According to PBE, B2AsN (space group P-4m2) has a cell volume per atom of 9.7 Å3/atom.

At the r2SCAN level, hcp elemental silver (space group P6_3/mmc) shows an in-plane ρλ product of 8.235 10⁻¹⁶ Ω m² and a ρ × λ parallel to the c axis of 8.839 10⁻¹⁶ Ω m².

At the PET-OMAD-S (machine-learned potential) level, AlB2-type TaB2 (space group P6/mmm) shows a G_VRH of 181.9 GPa, a polycrystalline Young's modulus (Hill) of 445.1 GPa, an elastic constant C11 of 521.3 GPa, an elastic constant C12 of 123.1 GPa, an elastic constant C13 of 190.3 GPa and an elastic constant C33 of 372.8 GPa. Experimentally, it has a shear modulus of 228 GPa (powder) and a Young's modulus of 550 GPa.

According to PBEsol, GaBAsSb (space group R3m) (+1.6% biaxial strain in the (0001) plane) has a cell volume per atom of 20.8 Å3/atom.

At the PBEsol level, AlB2-type magnesium diboride (space group P6/mmm) (ε_[0001] = -0.8%, uniaxial) shows a basal-plane ρ_e-ph at 300 K of 5.821 micro-ohm cm, a phonon-limited electrical resistivity ρ_c at 300 K of 5.096 micro-ohm cm, a total EPC strength λ of 0.590 and a conduction-electron mean free path at 300 K of 20.34 nm. Measurements on unstrained MgB2 (P6/mmm) find a resistivity of 14.4 μΩ cm (polycrystal, 300 K, fully dense, minor MgO, four-probe) and an electron–phonon coupling constant of 0.89 (polycrystal, 87.7% dense, by McMillan's formula, McMillan formula with Tc = 39 K).

At the PBE level, LiMgPdCd (space group F-43m) shows a cell volume per atom of 17.2 Å3/atom.

At the PET-OMAD-S (machine-learned potential) level, TiSiSe (space group P4/nmm) shows a bulk elastic modulus of 117 GPa.

According to PBEsol, GeSi3 (space group P-4m2) has a G_VRH of 59.21 GPa, a polycrystalline Young's modulus (Hill) of 145.0 GPa, an elastic constant C11 of 174.3 GPa, an elastic constant C12 of 31.15 GPa and an elastic constant C13 of 57.65 GPa.